Crystal; Symmetry; Case; Method; Remark; Result; lab value
CrNb3S6; P6322, no. 182; spins antiparallel between neighbouring (0001) planes; SCAN; doubtful: it includes the strain energy of another functional's geometry; E − E(FM start) 14.26 meV per Cr atom; -
Ba2TiPbO6; P4/mmm, no. 123; -; PBEsol; -; "cell length a 5.815 Å; unit cell dimension c 4.151 Å; density 7.402 g/cm³; mean nearest-neighbour distance 2.179 Å"; -
Al2AsSb; C222; -; PBEsol; -; average volume per atom 25.9 A^3/atom; -
cubic CsMnF3; Pm-3m, no. 221; -; PBE; not the ground state; "Hill shear modulus 27.14 GPa; modulus of elasticity (Hill average) 70.64 GPa; C11 89.54 GPa; C12 44.19 GPa; C44 30.61 GPa; highest spin magnetic moment among all atomic sites 4.271 μ_B"; ordered moment = 4.77 μB (for Mn, 10 K, neutron powder diffraction)
Hf2ZrS4Se2; -; 2D sheet, uniaxial ε = +1.6% along the shortest lattice translation; HSE06@PBE; -; IP 6.63 eV; -
alpha-GeTe; R3m, no. 160; -; PBE; -; average volume per atom 28.4 A^3/atom; GeTe (Fm-3m): volume = 26.81 Å³/atom (diffraction)
cubic BaSnO3; -; +0.75% axial strain in the [110] direction; PBE+rVV10L; -; average volume per atom 14.6 A^3/atom; unstrained BaSnO3 (Pm-3m): volume = 13.87 Å³/atom (diffraction)
Ag3In4Sb; Pm, no. 6; -; PBEsol; -; "cell length a 5.647 Å; b-axis lattice constant 4.449 Å; unit cell dimension c 7.304 Å; density 8.191 g/cm³; mean nearest-neighbour distance 2.805 Å; β angle of the conventional unit cell 91.81 deg"; -
Ti3ZrN4; C2/m, no. 12; -; TPSS; -; calculated VBM–CBM gap 0.00 eV; -
InFe3O6; R3, no. 146; (0001)-plane biaxial strain: -2%; PBEsol; -; perpendicular strain ε⊥ along the (0001) normal 2.088 %; -
ZrMoTi2O8; C222; -; PBE; -; magnetization M 0.16 μB/atom; -
Zn2AsI; R3m, no. 160; -; PBEsol; doubtful: the gap is so narrow that the bands may be inverted; hole effective mass (harmonic mean over directions) 0.119 m0; -